Computed values

With HISS+SOC, we obtain for the (010) surface of CaMg5Se6 in C2/m (17.6 Å film) a computed lowest direct bandgap of 2.256 eV.
Calculations on the (110) facet of TaN (tantalum mononitride) in I41md, tetragonal (d_slab = 17.4 Å) with HISS+SOC yield a computed lowest direct bandgap of 0.927 eV.
With HISS, we obtain for a Cs2AgCl7(010) slab in I4/mmm, tetragonal (d_slab = 7.6 Å) a computed lowest direct bandgap of 2.394 eV.
With GW (G0W0@r2SCAN), we obtain for the (101) surface of RbSrCl2Br in P4/mbm (7.0 Å film) (remark: doubtful: the cells may differ in a second way, such as a distortion that only some of them made, so their differences needn't come from the stated change) a computed lowest direct bandgap of 7.625 eV.
With SCAN+rVV10, we obtain for the (010) surface of HgZn2SSe2 in Cm (4.0 Å film) a computed lowest direct bandgap of 2.220 eV.
With EV93, we obtain for a Pb4SnSSe4(100) slab in I4/m, tetragonal (d_slab = 9.5 Å) a computed lowest direct bandgap of 1.236 eV.
Calculations on a LiBeAs(11-20) slab in P63mc, hexagonal (d_slab = 9.6 Å) with HSE06 yield a computed lowest direct bandgap of 1.470 eV.
With HSE12, we obtain for an In5N4P(11-20) slab in R3m, rhombohedral (d_slab = 5.4 Å) a computed lowest direct bandgap of 1.577 eV.
Calculations on a CaMgF4(001) slab in C2/c, monoclinic (d_slab = 7.8 Å) with HISS yield a computed lowest direct bandgap of 9.014 eV.
With HISS, we obtain for ScAsSe in Pnma, orthorhombic a computed lowest direct bandgap of 1.293 eV and an orientationally averaged effective hole mass (harmonic average) of 0.364 m₀.
Calculations on a Ga5N2P2Sb(11-20) slab in R3m, rhombohedral (d_slab = 5.5 Å) with BEEF-vdW (remark: doubtful: the gap is so narrow that the bands may be crossed or inverted) yield a computed lowest direct bandgap of 0.247 eV.
Calculations on AcScTeO6 in P312, trigonal with HISS yield a computed lowest direct bandgap of 5.795 eV and an orientationally averaged effective hole mass (harmonic average) of 1.835 m₀.
With HISS, we obtain for a RbAuSe(100) slab in Cmcm, orthorhombic (d_slab = 6.8 Å) a computed lowest direct bandgap of 2.947 eV.
Calculations on As2S2Se in P21/c with GLLB-SC yield a computed lowest direct bandgap of 2.215 eV.
Calculations on Sn2O3 in C2/m with r2SCAN+D3(BJ)-ATM yield a computed lowest direct bandgap of 2.265 eV.
With LDA, we obtain for the (001) facet of LaSe2 (lanthanum diselenide) in P21/c, monoclinic (d_slab = 4.2 Å) a computed lowest direct bandgap of 1.998 eV.
With EV93, we obtain for the (110) surface of Pb2SeTe in P2/m (11.5 Å film) a computed lowest direct bandgap of 0.899 eV. Measurements on bulk PbSe0.5Te0.5 (alloy, Fm-3m) find a band gap of 0.3 eV (300 K, optical gap).
Calculations on a Na2MgSnSe4(100) slab in I-4, tetragonal (d_slab = 6.9 Å) with LDA yield a computed lowest direct bandgap of 1.756 eV.
Calculations on the (010) surface of KAsF6 in C2/m (7.7 Å film) with HSE06 yield a computed lowest direct bandgap of 8.492 eV.
Calculations on a K2NiF4-type C2S(001) slab (d_slab = 11.6 Å) with HSE06 yield a computed lowest direct bandgap of 4.531 eV.
Calculations on TlIn4I5 in Immm, orthorhombic with HSE06 yield a computed lowest direct bandgap of 1.968 eV.
With HSE06, we obtain for YBO2Se in Cmc21, orthorhombic a computed lowest direct bandgap of 3.870 eV.
Calculations on the (101) facet of InTe (indium monotelluride) in I4/mcm, tetragonal (d_slab = 5.4 Å) with PBEsol yield a computed lowest direct bandgap of 0.545 eV. As measured, bulk InTe (tetragonal TlSe-type, I4/mcm) has a band gap of 0.4 eV (77 K, scanning tunnelling spectroscopy).
With HSE06, we obtain for Th2N2Se in P-3m1, trigonal a computed lowest direct bandgap of 2.463 eV.